| compound | symmetry | case | functional | remark | highest phonon wavenumber at q = 0 (without LO–TO splitting) [1/cm] | experiment |
|---|---|---|---|---|---|---|
| Zn8SeTe7 | P3m1 | -2% biaxial strain in the (10-10) plane | HSE06 | without LO-TO splitting | 231 | - |
| Ta2HfSiC4 | P3m1 | - | MACE-MPA-0 (machine-learned potential) | without LO-TO splitting | 688 | - |
| aluminum germanide (Al5Ge) | Cmmm | - | SG4 | without LO-TO splitting | 314 | - |
| nickel aluminum germanide (NiAlGe) | F-43m | +2.4% uniaxial strain along [110] | r2SCAN | without LO-TO splitting | 295 | - |
| intermetallic CuAl | Pmmm | on the lattice of PtAl | HSE06 | without LO-TO splitting | 200 | - |
| Li2AgAuTiS4 | I222 | - | PBEsol | without LO-TO splitting | 414 | - |
| lanthanum magnesium zinc nitride (La2MgZnN) | P4/mmm | at 3 GPa | SevenNet-l3i5 (machine-learned potential) | without LO-TO splitting | 455 | - |
| Mg3STe2 | Imm2 | - | HSE06 | without LO-TO splitting | 325 | - |
| Cs2RbAsF6 | Fm-3m | - | PBEsol | without LO-TO splitting | 473 | - |
| Si2Te | Cmcm | at 2 GPa | r²SCAN+rVV10 | without LO-TO splitting | 511 | - |
| CsLiSnBr4Cl2 | C2 | - | PET-MAD-S 1.6 (machine-learned potential) | without LO-TO splitting | 289 | - |
| BeAl2Te3Se | P1 | -1.5% uniaxial strain along [100] | PBEsol | without LO-TO splitting | 476 | - |
| MnRh2Al3 | P4/mmm | +0.75% biaxial strain in the (001) plane | PBEsol | without LO-TO splitting | 405 | - |
| titanium niobium tin arsenide (TiNbSn2As2) | P4mm | - | HSE06 | without LO-TO splitting | 294 | - |
| strontium calcium fluoride (SrCa2F6) | P-31m | -0.8% biaxial strain in the (0001) plane | PBEsol | without LO-TO splitting | 391 | - |
| BiSBr | P2_1/m | +1.6% biaxial strain in the (100) plane | r²SCAN+D3(BJ) | without LO-TO splitting | 275 | BiSBr (Pnma): highest zone-centre phonon 287 cm⁻¹ (at room temperature, by Raman spectroscopy, on crystals) |
| calcium copper phosphide (CaCu4P2) | R-3m | +0.5% biaxial strain in the (0001) plane | PET-OMAD-S (machine-learned potential) | without LO-TO splitting | 297 | - |
| cesium tin chloride (CsSnCl3) | I4/mcm | on the lattice of CsSnBr3 | r2SCAN | without LO-TO splitting | 201 | - |
| Ag5Sn | C2 | -2% biaxial strain in the (100) plane | PET-MAD-S 1.6 (machine-learned potential) | without LO-TO splitting | 166 | - |
| intermetallic CrAl | Pm-3m | - | r2SCAN | not the ground state; without LO-TO splitting | 330 | - |
| intermetallic SrMgZnGa2 | I-4m2 | +1.5% biaxial strain in the (110) plane, other dimensions held | HISS | without LO-TO splitting | 231 | - |
| lead mercury sulfide (PbHgS2) | Amm2 | on the lattice of PbSnS2 | r²SCAN+rVV10 | without LO-TO splitting | 216 | - |
| yttrium scandium nitride (Y2Sc3N5) | C2/m | - | LC-ωPBE | without LO-TO splitting | 651 | - |
| Pt3Ag2Cu | P-3m1 | +2% uniaxial strain along [11-20], other dimensions held | r2SCAN | without LO-TO splitting | 230 | - |
| B2NP | Pmn2_1 | at 3 GPa | r2SCAN | without LO-TO splitting | 1004 | - |
| Sn3SiGe4 | Cm | at 2 GPa | PBEsol | without LO-TO splitting | 344 | - |
| calcium aluminum sulfide (CaAl2S4) | R-3m | +4.5% shear strain between [1-100] and [0001] | r²SCAN+D3(BJ) | without LO-TO splitting | 599 | - |
| SO3 | P2_1/c | +1% biaxial strain in the (010) plane | rVV10 | without LO-TO splitting | 1428 | - |
| magnesium gallium selenide (MgGa2Se4) | P-42m | - | PBEsol | without LO-TO splitting | 300 | - |
| Ca8SnGeP2 | I4/mmm | at 3 GPa | LDA | without LO-TO splitting | 253 | - |
| calcium palladium selenide (Ca2PdSe) | R-3m | - | PBEsol | without LO-TO splitting | 244 | - |
| intermetallic Sc3Ru2Au | Cmmm | - | PBEsol | without LO-TO splitting | 280 | - |